SrNi3Sn4O12 (Im-3) by r²SCAN → highest spin moment of any atom 1.690 μB
VSi (Amm2), +0.5% uniaxial strain parallel to [001] by GGA-PBE → density of states N(E) averaged over approximately E_F ± 0.2 eV 0.569 states/eV per atom, average Fermi velocity 4.320 10⁵ m/s
NiFe (R-3m), -1% uniaxial strain parallel to [0001] by GGA-PBEsol → density of states N(E) averaged over approximately E_F ± 0.2 eV 0.903 states/eV per atom, average Fermi velocity 3.494 10⁵ m/s, spin polarization P close to the Fermi level -48.77 %, highest spin moment of any atom 2.423 μB, strain energy per atom 1.446 meV atom⁻¹, uniaxial stress (tension positive) -3.827 GPa; vs measured: unstrained Fe0.5Ni0.5 (alloy, Fm-3m): ordered moment 2.54 μB (single crystal, for Fe, 300 K, disordered, neutron scattering)
VMnB4 (Pmmm), under biaxial strain of +1.2% in the (100) plane by MACE-MPA-0 (machine-learned potential) → strain energy per atom 3.434 meV atom⁻¹, average in-plane stress (tensile positive) 5.874 GPa
Li5SbO5 (C2/m), +3% axial strain along [001] at fixed cross-section by HSE06@PBE → theoretical direct gap E_g,dir 4.940 eV
Co3NiSi8 (I4/mmm) by LDA (VWN) → density of states N(E) averaged over approximately E_F ± 0.4 eV 0.263 states/eV per atom
AuAsSn2O6 (Pmm2) by MACE-MPA-0 (machine-learned potential) (remark: without LO-TO splitting) → highest optical phonon frequency at Γ 700 cm⁻¹
WN (P6_3mc), under biaxial strain of +2% in the (0001) plane by r²SCAN → strain perpendicular to the (0001) plane -1.433 %
GeCSi10 (Cm), shear strain of +3.38% between the [010] and [001] directions by DFT-LDA → strain energy per atom 3.485 meV atom⁻¹, shear component of the stress tensor 1.832 GPa
Cs2SnZnBr6 (I4/m) by HSE06@PBE → theoretical direct gap E_g,dir 2.598 eV
Li2W2O7 (P-1), under biaxial strain of -2% in the (001) plane by r²SCAN → strain energy per atom 4.369 meV atom⁻¹, average in-plane stress (tensile positive) -2.425 GPa
AlCu (R-3m), +1.2% uniaxial strain parallel to [0001] by EAM (force field) (remark: without LO-TO splitting) → highest optical phonon frequency at Γ 301 cm⁻¹
BaSrDyTaO6 (F-43m) by GGA-PBE → lattice parameter a 8.489 angstrom, ρ_calc 7.213 g/cm³, ⟨d_NN⟩ 2.227 angstrom
Pd2Ge (P6_3/mmc), pressure: 7.5 GPa by GGA-PBE → density of states N(E) averaged over approximately E_F ± 0.2 eV 0.509 states/eV per atom
Ti (P6/mmm), under biaxial strain of +1% in the (10-10) plane by PET-OMAD-S (machine-learned potential) → cell volume per atom 16.7 Å^3/atom; vs measured: unstrained Ti (P63/mmc): volume 17.66 Å³/atom (diffraction)
TiSO5 (Pnma) by r2SCAN+D3(BJ) (remark: doubtful) → direction-averaged hole mass m_h (harmonic mean) 1.685 m0
Mg2Cd2CaZnS6 (Cm) by r²SCAN → mean S-site bond distance (CN = 4) 2.512 angstrom
ordered Mo0.5W0.5S1.5Se0.5 (Pm) by r2SCAN+rVV10 → lattice parameter a 5.550 angstrom, unit-cell edge length b 3.205 angstrom, c 6.580 angstrom, ρ_calc 6.723 g/cm³, ⟨d_NN⟩ 2.424 angstrom, conventional unit-cell parameter β 106.2 deg
Hg6SSe4Te (P3m1) by GGA-PBE → cell volume per atom 31.0 Å^3/atom
ordered GaSb0.25As0.5P0.25 (P-42m), under biaxial strain of +3% in the (001) plane by LAK → theoretical direct gap E_g,dir 0.308 eV
Li5TaO5 (C2/m), +1.5% uniaxial strain parallel to [100] by PET-MAD-S 1.6 (machine-learned potential) → cell volume per atom 9.8 Å^3/atom
Mg2TiGeO6 (R3), at 15 GPa by r²SCAN → dilatation ΔV/V -6.768 %
ordered In0.5Al0.25Ga0.25N (Cm), under biaxial strain of +1% in the (100) plane by GGA-PBEsol → electron effective mass 0.11 m0
SiGe (Pmma) by GGA-PBEsol (remark: without LO-TO splitting) → highest optical phonon frequency at Γ 479 cm⁻¹; vs measured: Si0.5Ge0.5 (diamond-type random alloy, Fd-3m): highest zone-centre phonon 490 cm⁻¹ (film, 300 K, Raman scattering)